We ran DFT-PBEsol on Al3NPAs in P3m1 (remark: without LO-TO splitting) and found that its highest phonon wavenumber at q = 0 (without LO–TO splitting) is 664 cm⁻¹.

We ran DFT-PBEsol on MgSiO3 in C2/m (remark: without LO-TO splitting) and found that its highest phonon wavenumber at q = 0 (without LO–TO splitting) is 1026 cm⁻¹. As measured, MgSiO3 (R-3) has a highest zone-centre phonon of 802 cm⁻¹ (powder, 293 K, Raman spectroscopy).